DFT results

* C$_{12}$H$_{12}$N$_2$Te$_2$ (P$\bar{1}$): r2SCAN+D3(BJ) m$_e$* 1.25 m0
* VNi7 (Fm-3m): PBEsol C12 194.8 GPa, C44 149.7 GPa, isotropic Poisson ratio (VRH) 0.308, longitudinal sound velocity v$_l$ (polycrystalline) 6.409 km/s, S-wave velocity of the polycrystalline material 3.377 km/s, Θ$_D$ (elastic) 512.3 K
* ScGaAlN3 (P3m1): PBEsol calculated bandgap 1.27 eV
* Li$_2$PbGeS$_3$Se (Cmc2$_1$), Cm ordering, 39% unlike pairs: r2SCAN E$_{form}$ -0.94 eV atom⁻¹
* NiAlPb (F$\bar{4}$3m): mBEEF volume 18.0 Å^3/atom
* Au$_5$Ni$_4$ (C2/m), without spin polarization: SCAN+rVV10 calculated bandgap 0.00 eV
* Sc6S2OSe6 (Imm2), -3.6% biaxial strain in the (001) plane: PET-MAD-S 1.6 (machine-learned potential) volume 31.5 Å^3/atom
* CoZr$_4$N$_5$ (I4/m), in the ferromagnetic phase: r2SCAN electronic density of states near the Fermi level (within about 0.4 eV) 0.253 states/eV per atom, spin polarization around the Fermi energy -8.30 %, maximum site-projected spin moment 2.128 Bohr magnetons
* MgScAlTe$_4$ (I$\bar{4}$), -1% [110] uniaxial strain: PBEsol hole eff. mass (directional harmonic avg.) 0.951 m0, elastic strain energy 0.349 meV atom⁻¹, tension-positive uniaxial stress -0.329 GPa
* Ba$_2$PbS$_3$ (P$\bar{3}$m1): GLLB-SC m$_e$* 0.45 m0
* Mg$_4$AlSe$_5$ (I4/mmm): r2SCAN volume 20.4 Å^3/atom
* Co3SiTe4 (I-42m): PBEsol (remark: doubtful) E$_{form}$ 0.17 eV atom⁻¹
* HSbTe$_2$ (C2/m): SCAN+rVV10 median optical excitation energy 2.656 eV
* YPd$_2$Mg$_3$ (P6/mmm), with the lattice vectors of YNi$_2$Mg$_3$: HSE03 calculated bandgap 0.00 eV
* HfMnCoRh (F$\bar{4}$3m), +0.5% [001] uniaxial strain: r2SCAN net magnetization 1.27 μB/atom
* Pb$_2$HgS$_2$Te (I$\bar{4}$m2): PET-OMat-S (machine-learned potential) volume 36.4 Å^3/atom
* ScHfNO2 (I212121), +2% biaxial strain in the (001) plane, other dimensions held: HSE06 average nearest-neighbor distance 2.098 Å, min. Hf–1NN distance 2.061 Å, longest center-to-vertex distance in the Hf coordination polyhedron 2.205 Å
* NaAlSiSe4 (I-4), on the lattice of AgAlSiSe4: DSH+SOC calculated bandgap 4.16 eV
* Cr$_6$InSi (Pm$\bar{3}$), +2% biaxial (001) strain at constant perpendicular cell length: PET-OMat-S (machine-learned potential) elastic strain energy 12.36 meV atom⁻¹, average in-plane stress (σ$_{xx}$ + σ$_{yy}$)/2 (tensile > 0) 7.289 GPa
* Cd$_2$Sn$_5$S$_7$ (R3m), with the lattice vectors of Cd$_2$Zn$_5$S$_7$: PBEsol electronic density of states near the Fermi level (within about 0.4 eV) 0.313 states/eV per atom
* ordered Ge$_{0.25}$Sn$_{0.75}$O$_2$ (P2/m): GLLB-SC calculated minimum direct band gap 2.899 eV
* Sr$_6$AgIn (I4/mmm), +1.5% [110] uniaxial strain: PBEsol calculated bandgap 0.00 eV
* BaSiSb$_2$O$_8$ (C2/m): HSE06 calculated bandgap 3.82 eV
* Mn7Fe (I4/mmm): SevenNet-0 (machine-learned potential) volume 10.8 Å^3/atom
* IrSn$_2$ (Fm$\bar{3}$m), (001) in-plane biaxial strain of -0.8%: PBEsol volume 21.1 Å^3/atom; vs experimental value: unstrained IrSn2 (Fm-3m): volume 21.22 Å³/atom (diffraction)
* Ag$_2$CuGa$_2$ (I4mm): r2SCAN E$_{form}$ 0.04 eV atom⁻¹
* Ru$_3$Ni (I4/mmm), P = 2 GPa: PBEsol mean Fermi velocity ⟨v$_F$⟩ 3.381 10⁵ m/s
* AuAlTi2O6 (P4/mmm), at 12 GPa: MACE-MPA-0 (machine-learned potential) volume 10.4 Å^3/atom
* RbBeSb (P6$_3$/mmc): HSE06 D$_{calc}$ 4.021 g/cm3, average nearest-neighbor distance 2.886 Å, lattice parameter a 4.226 Å, lattice constant c 11.55 Å, mean distance d$_{avg}$ of the 3 nearest atoms from the Sb site 2.440 Å
* HfMn2Ni9 (P4/mmm): PBEsol volume 11.3 Å^3/atom
* lanthanum gallate (LaGaO$_3$) (Imma): HSE03 calculated minimum direct band gap 5.029 eV; vs experimental value: LaGaO3 (Pnma): band gap 4.4 eV
* ordered ZnSe$_{0.5}$Te$_{0.5}$ (Pmmn): r2SCAN reflectance R at λ = 589 nm 33.64 %, refractive index at 589 nm 3.719, extinction coefficient k at 589 nm 0.387, refractive index at 193 nm 1.130, extinction coefficient k at 193 nm 2.087